Simulation summary

cubic sodium tetraselenoantimonate (space group I-43m) by GGA-PBE => lowest optical phonon at the zone centre (negative if imaginary) 50.23 cm⁻¹, birefringence (extraordinary less ordinary index) 0.000
PbSi9 (space group I-4) by PET-OMat-S (machine-learned potential) => volume 22.0 Å³ per atom
InGaAl2N4 (space group P3m1) by r²SCAN => hole mass (harmonic mean over directions) 0.691 m_e
NaCl-type hafnium monocarbide by GGA-PBEsol => density of states within about 0.2 eV of the Fermi level 0.144 states/eV per atom, shear modulus (Hill average) 191.4 GPa, Young's modulus (Hill average) 459.5 GPa, elastic constant C11 553.1 GPa, elastic constant C12 106.7 GPa, elastic constant C44 172.7 GPa; vs observed: shear modulus = 179 GPa (rock salt), Young's modulus = 424 GPa (rock salt), C11 = 500 GPa, C12 = 114 GPa (B1 NaCl, 298 K), C44 = 180 GPa
O1-nickel(IV) oxide, ε_biax = +1% in the (0001) plane by GW (G₀W₀@PBE) => theoretical smallest direct gap 1.690 eV
VMoTe2 (space group P-3m1) by MACE-MPA-0 (machine-learned potential) => shear modulus (Hill average) 35.73 GPa, Young's modulus (Hill average) 93.34 GPa, elastic constant C11 113.0 GPa, elastic constant C12 68.08 GPa, elastic constant C13 61.22 GPa, elastic constant C33 115.0 GPa
LaFeO3 (lanthanum orthoferrite) (space group Pm-3m), in the SrFeO3 lattice by MS2 => magnetic moment 0.20 μB per atom; vs observed: unstrained LaFeO3 (orthorhombic perovskite, Pnma): saturation moment per atom = 0.0088 μB (single crystal, in a saturating field, weak ferromagnetic moment of canted antiferromagnet, bulk)
ordered InAs0.5Sb0.5 (space group P3m1) by GGA-PBE => mean distance to the nearest neighbour 2.734 Å, lattice constant a 4.525 Å, lattice constant c 7.450 Å, mean distance from the In site to its 4 nearest neighbours 2.780 Å
antifluorite potassium hexabromoosmate(IV), +1% [001] uniaxial strain by GGA-PBEsol => density 4.658 g/cm³, mean distance to the nearest neighbour 2.725 Å, shortest distance from Br to its first shell of neighbours 2.474 Å, longest distance from Br to its first shell of neighbours 2.478 Å, mean transverse strain -0.354 %
paraelectric LiNbO3 (space group R-3c), -0.5% biaxial strain in the (0001) plane by GGA-PBE => volume 10.8 Å³ per atom; vs observed: unstrained LiNbO3 (R-3c): volume = 10.29 Å³/atom (diffraction)
Ni3Ag3Sn2 (space group Pmm2), ε_biax = +0.5% in the (010) plane by GGA-PBEsol => lattice constant a 4.455 Å, lattice constant b 5.636 Å, lattice constant c 4.873 Å, density 10.00 g/cm³, mean distance to the nearest neighbour 2.706 Å, shortest distance from Ni to its first shell of neighbours 2.635 Å
NaReO4 (space group I41/a), +3.6% biaxial strain in the (001) plane, other dimensions held by HSE06@PBE => theoretical smallest direct gap 5.345 eV
WZ indium(III) arsenide, ε_biax = +3% in the (0001) plane by LAK => lowest optical phonon at the zone centre (negative if imaginary) 71.28 cm⁻¹
TiZr2S6, sheet, in-plane uniaxial ε = +2.4%, ⊥ shortest lattice translation by LDA (VWN) => theoretical band gap 0.52 eV
Ag6AlSb (space group Pmm2) by GGA-PBEsol => density of states within about 0.2 eV of the Fermi level 0.251 states/eV per atom
TaIrS4 (space group Pmn21) by PBE+D3(BJ) => longest distance from S to its first shell of neighbours 2.585 Å